Computed values

PBEsol predicts that AgAlS₂ in C2, No. 5 has an average nearest-neighbor distance at the 2-coordinate Ag site of 2.467 Å.

PBEsol gives NbTiMo₂Si₄ in Pm, No. 6 a compression modulus of 200 GPa.

AFQMC predicts that BeO in Fm-3m has an average volume per atom of 6.0 A^3/atom. Measurements on BeO (P63mc) find a volume of 6.90 Å³/atom (diffraction).

HSE06 gives CsNdS₂ in P6₃/mmc, No. 194 a largest local spin magnetic moment μ_spin of 2.988 μB.

PET-OMAD-S (machine-learned potential) predicts that VIr₂Rh in P4/mmm, No. 123 has an average volume per atom of 13.5 A^3/atom.

r²SCAN+D4+SOC gives BaAl₂Se₂Te₂ in Cccm, No. 66 (uniaxial ε_[100] = +2%, ε_⊥ = 0) a calculated VBM–CBM gap of 2.40 eV.

CHGNet 0.3.0 (machine-learned potential) gives NbSnO₄ in P2₁3, No. 198 (remark: without LO-TO splitting) a highest-frequency Γ mode without LO–TO splitting of 852 cm^-1.

PET-OMat-S (machine-learned potential) gives ordered Ta₀.₅Nb₁.₅CSb in P3m1, No. 156 a ΔE_f of -0.41 eV/atom.

r2SCAN gives Cu2GeS2Se in Imm2 (+1% biaxial strain in the (001) plane, other dimensions held) a mean distance to the closest neighbouring atom of 2.293 Å, a minimum distance from Ge to its nearest neighbors of 2.236 Å and a largest Ge–ligand distance in the first coordination shell of 2.477 Å.

r2SCAN gives Cs2Ag2TiS4 in C222 a ΔE_f of -1.21 eV/atom.

vdW-DF-C09 predicts that CoNi₂IrAl₄ in Pmmm, No. 47 has an average volume per atom of 12.3 A^3/atom.

SG4 gives Nb₃Mo₂Rh in P4/mmm, No. 123 (remark: doubtful: it includes the strain energy of another functional's geometry) a ΔE_f of -0.20 eV/atom.

PBEsol gives RhGeO₄ in Cmmm, No. 65 a Debye characteristic temperature from elastic data of 626.2 K.

HSE06 predicts that α-CdP₂ ((001) biaxial strain, ε = -1.2%) has a lattice constant a of 9.820 Å, a cell parameter along the b axis of 5.374 Å, a lattice parameter c of 5.267 Å, a ρ_calc of 4.167 g/cm^3, a mean distance to the closest neighbouring atom of 2.291 Å and a minimum distance from P to its nearest neighbors of 2.166 Å. Experimentally, CdP2 (Pna21) has a = 9.9, b = 5.408, c = 5.171 Å (diffraction, on the paper's own axes). Experimentally, unstrained CdP2 (α, Pna21) has a density of 4.19 g/cm³ (single crystal, directly measured density).

PBEsol+D3 predicts that BeZn2Se3 in P3m1 has a calculated direct band gap of 1.780 eV.

HSE06 predicts that ordered Ac₂Se₁.₅S₀.₅Te in Cm, No. 8 (-0.5% strain applied along the [010] axis) has a calculated VBM–CBM gap of 2.67 eV.

vdW-DF2 predicts that NbMoRuNi in P1̄, No. 2 has an electronic DOS in a window of about ±0.4 eV centered on the Fermi energy of 0.820 states/eV per atom.

r2SCAN gives CdYAuGa in F-43m (remark: doubtful) an electronic DOS in a window of about ±0.2 eV centered on the Fermi energy of 0.331 states/eV per atom and an average electron speed at the Fermi level of 8.692 10⁵ m/s.

r2SCAN predicts that Al₅N₄P in I4̄m2, No. 119 has a calculated VBM–CBM gap of 0.00 eV.

r2SCAN predicts that Mg₂NiO₃ in Immm, No. 71 has an average volume per atom of 9.2 A^3/atom.

HSE06 predicts that GeSi5C6 in C222 has a calculated direct band gap of 2.346 eV.

r2SCAN gives LiZn2AlSe4 in I-4 a lowest optical phonon frequency at Γ (imaginary shown as negative) of 76.94 cm^-1, an average high-frequency dielectric constant of 5.462, an isotropically averaged refractive index n(λ → ∞) of 2.337 and a linear birefringence (e-ray index minus o-ray index) of -0.006.

HSE06 predicts that Rb2NaInI2Cl2 in P2/m (remark: doubtful: the cell and its end members may not have kept one structure) has an alloy formation enthalpy from the P2/m parent compounds Rb₂NaInI₄ and Rb₂NaInCl₄ of 34.56 meV/atom.

PBEsol predicts that BaInAs in P3m1, No. 156 has a m_e* of 0.44 m0.

r²SCAN+D3(BJ) gives ordered CdS₀.₂₅Se₀.₇₅ in R3m, No. 160 ((0001) biaxial strain, ε = +1%) an average volume per atom of 27.8 A^3/atom.

PBEsol predicts that Mg₆IrRh₂Cu₃ in C2/m, No. 12 (at a pressure of 12 GPa) (remark: without LO-TO splitting) has a highest-frequency Γ mode without LO–TO splitting of 391 cm^-1.

r2SCAN gives MgAg₂SnSe₄ in P4̄2m, No. 111 (keeping the MgAg₂SnS₄ lattice) a calculated direct band gap of 0.566 eV.

MEAM (force field) gives Pt2Mo-type VNi2 in Immm (+3% uniaxial strain along [001], other dimensions held) (remark: doubtful: it relaxed to a cell whose proportions differ from the given one's by over 8%) a lowest optical phonon frequency at Γ (imaginary shown as negative) of 200.8 cm^-1.

BEEF-vdW gives ZrAu₄ in I4/m, No. 87 an electronic DOS in a window of about ±0.4 eV centered on the Fermi energy of 0.468 states/eV per atom.

PBEsol+SOC predicts that γ-Ni₂SiO₄ ((110) biaxial strain, ε = -1.6%) has a largest local spin magnetic moment μ_spin of 1.553 μB and a maximum absolute site-resolved orbital moment m_orb of 0.144 μB. In experiments on Ni2SiO4 (Pnma), the ordered moment is 2.08 μB (for Ni, the larger of two sites' moments, at 2 K, by neutron diffraction, on a powder).

PBEsol gives chalcopyrite ZnSiAs2 in I-42d (at 2 GPa) (remark: doubtful) a static ε_r of 14.1.

PBEsol predicts that Ba₂LuAgO₄ in P4/mmm, No. 123 (keeping the Ba₂ScAgO₄ lattice) (remark: without LO-TO splitting) has a highest-frequency Γ mode without LO–TO splitting of 703 cm^-1.